Computed values

With LDA, we obtain for TiCrCN in #8 (-1.5% biaxial strain in the (001) plane) a net moment of 0.0 μB/atom. With r²SCAN, we obtain for Ru4Fe3CaO12 in #204 a net moment of 1.0 μB/atom. Calculations on Mn2SbPb in #187 (+2% biaxial strain in the (0001) plane, other dimensions held) with MS2 yield a net moment of 1.7 μB/atom. With LDA (VWN), we obtain for CrSb in #194 (on the lattice of CrAs) a net moment of 0.9 μB/atom. With GGA-PBEsol, we obtain for NiFe3Li4O8 in #166 (remark: doubtful) a net moment of 0.3 μB/atom. With PBE+U, we obtain for Cr3NiMgO8 in #4 a net moment of 0.3 μB/atom. Calculations on HgMoCs2F6 in #225 with HSE yield a net moment of 0.2 μB/atom. With PBE+U, we obtain for Ni2AsP2O10 in P21/m a net moment of 0.0 μB/atom. With GGA-PBEsol, we obtain for CoBa2Se2O6Cl2 in #58 a net moment of 0.2 μB/atom. Calculations on NiV3Li3O8 in #5 with r²SCAN yield a net moment of 0.4 μB/atom. Calculations on VLiNBr in #187 (at 6 GPa) with GGA-PBEsol yield a net moment of 0.1 μB/atom. With PBE+U, we obtain for Au7Eu3B2 in #194 a net moment of 1.8 μB/atom. With GGA-PBEsol, we obtain for NiFeB2 in #38 (+2% uniaxial strain along [010], other dimensions held) a net moment of 0.3 μB/atom. With r²SCAN, we obtain for CsLaV2O7 in P4/mmm a net moment of 0.0 μB/atom. With r²SCAN, we obtain for SnMnSe3 in #146 (-1% uniaxial strain along [0001]) a net moment of 0.8 μB/atom. With LDA, we obtain for Mn2NiCo in Pmm2 a net moment of 0.0 μB/atom. With GGA-PBE, we obtain for L11 CuNi (remark: doubtful) a net moment of 0.1 μB/atom. With r²SCAN+rVV10, we obtain for FeSbO4 in #22 (+2.4% biaxial strain in the (100) plane, other dimensions held) a net moment of 0.0 μB/atom. With r²SCAN+rVV10, we obtain for Ru2WVO8 in Cmmm (on the lattice of Hf2WVO8) a net moment of 0.4 μB/atom. With revPBE+U, we obtain for Zn5Pd5EuK in #35 a net moment of 0.6 μB/atom. With GGA-PBE, we obtain for Ni2CoPtB2 in #42 a net moment of 0.2 μB/atom. With GGA-PBEsol, we obtain for FeNi3 in #166 a net moment of 1.1 μB/atom. As measured, FeNi3 (Pm-3m) has a saturation moment per atom of 1.183 μB (magnetic induction). With GGA-PBEsol, we obtain for Cr2Hg4As3I3 in #6 a net moment of 0.7 μB/atom. Calculations on YGdO2 in #160 (+2% biaxial strain in the (0001) plane) with r²SCAN+rVV10 yield a net moment of 2.0 μB/atom. Calculations on NiZn in Pm-3m (on the lattice of AgZn) with GGA-PBEsol yield a net moment of 0.0 μB/atom. With r²SCAN, we obtain for W2NiAgO8 in #15 a net moment of 0.2 μB/atom. With GGA-PBEsol, we obtain for FeSrNO2 in #123 a net moment of 0.4 μB/atom. Calculations on Cd3MnO4 in #221 with LDA (remark: not the ground state) yield a net moment of 0.6 μB/atom. Calculations on NiCoMn2P2 in #11 (+3% shear strain between [001] and [010]) with GGA-PBEsol yield a net moment of 0.8 μB/atom. Calculations on VNbS3Te in #156 with LDA yield a net moment of 0.0 μB/atom. Calculations on a 2D sheet of MnI2 (+2% uniaxial strain along a shortest lattice vector) with HSE yield a net moment of 0.0 μB/atom. Calculations on Fe3AlSi in Pm-3m with GGA-PBE yield a net moment of 1.1 μB/atom.